Simulation summary

Ta_Zr (site 1 of 2) in Zr3MoRu2Si3 in Cm, monoclinic (1 in every 9 substituted) was studied in r2SCAN, where its cell parameter a equals 6.919 Å, its b-axis length equals 11.78 Å, its c equals 3.520 Å, its mean dopant-site bond length (CN = 11) equals 2.832 Å and its ΔV/V (per-atom volumes) equals -0.942 %.

Neutral Vac_Al (5-fold site) in La2Pd4InAl3 in C222, orthorhombic (30-atom simulation cell) was studied in r2SCAN, where its average outward movement of the atoms coordinating the defect site equals -0.465 Å and its displacement d_max of the most displaced host atom equals 1.122 Å.

CaYCuTe3 in P2_1/m, monoclinic was studied in LDA (remark: doubtful: it includes the strain energy of another functional's geometry), where its E_form equals -1.14 eV/atom.

A sheet of SnCl2 in C2/m (2 layers) was studied in HSE06, where its calculated band gap equals 3.36 eV. Measurements on bulk SnCl2 (Pnma) find a band gap of 3.9 eV (300 K, diffuse reflectance).

Within PBEsol, the (100) surface of AgSbS2 in P2/c (9.8 Å film) is found to have a surface energy γ of 0.22 J/m2.

Within HSE06, neutral Vac_Al (next to 12 Al, 1 Ca and 1 Rh) in CaRhAl11 in P-1, triclinic (26-atom cell, μi = μi(pure element)) (remark: doubtful: it includes the strain energy of another functional's geometry) is found to have a formation enthalpy of 0.83 eV.

Within PBEsol, Cr8Rh in I4/mmm, tetragonal (remark: without LO-TO splitting) is found to have a highest phonon wavenumber at q = 0 (without LO–TO splitting) of 373 cm⁻¹.

Within HSE06, a (11-20)-oriented InAlPSb surface in R3m, rhombohedral (6.3 Å thin film) is found to have a conduction band minimum below the vacuum level of 4.51 eV.

In3AlSb4 in Amm2 was studied in r2SCAN, where its cell parameter a equals 4.575 Å, its b-axis length equals 9.142 Å, its c equals 12.88 Å, its density ρ equals 5.291 g/cm3, its average nearest-neighbor distance equals 2.757 Å and its mean interatomic distance between antimony and its 4 nearest neighbouring atoms equals 2.798 Å.

Within PBEsol, N_O in Ti4Ni2O in Fd-3m, cubic (1 in every 4 substituted) is found to have a density of states N(E) averaged over approximately EF ± 0.4 eV of 1.084 states/eV per atom, a net magnetic moment of the simulation cell (spin only) of 0.000 Bohr magnetons and a largest on-site spin moment of 0.000 Bohr magnetons.

Within LDA, the (110) surface of TiNbWAl in F-43m (11.2 Å film) is found to have a density of states N(E) averaged over approximately EF ± 0.2 eV of 0.751 states/eV per atom.

A (001) film of Zr3NbBi (about 11 Å thick (on the ordered crystal's own axes)) was studied in PBEsol, where its cell parameter a equals 3.640 Å, its b-axis length equals 10.98 Å, its average nearest-neighbor distance equals 2.952 Å and its thickness between the outermost atoms equals 9.223 Å.

Pt3Ge4 in C2/m was studied in PBEsol, where its cell parameter a equals 6.883 Å, its b-axis length equals 3.989 Å, its c equals 9.194 Å, its density ρ equals 11.90 g/cm3, its average nearest-neighbor distance equals 2.538 Å and its mean interatomic distance between platinum and its 8 nearest neighbouring atoms equals 2.617 Å.

Mg substituting for Zn in Cu6ZnO8 in Fm-3m (1 in 4) was studied in r2SCAN+rVV10, where its density of states N(E) averaged over approximately EF ± 0.4 eV equals 0.447 states/eV per atom.

Within PBEsol, Ir_Al in β1-Cu3Al (1 in every 8 substituted) is found to have a substitution energy of 1.30 eV.

Within r2SCAN, Sn_Bi in Sr3Bi2 in R-3c, rhombohedral (1 in every 12 substituted) is found to have a cell parameter a of 8.616 Å, a c of 21.61 Å, a mean dopant-site bond length (CN = 6) of 3.369 Å and a ΔV/V (per-atom volumes) of -0.171 %.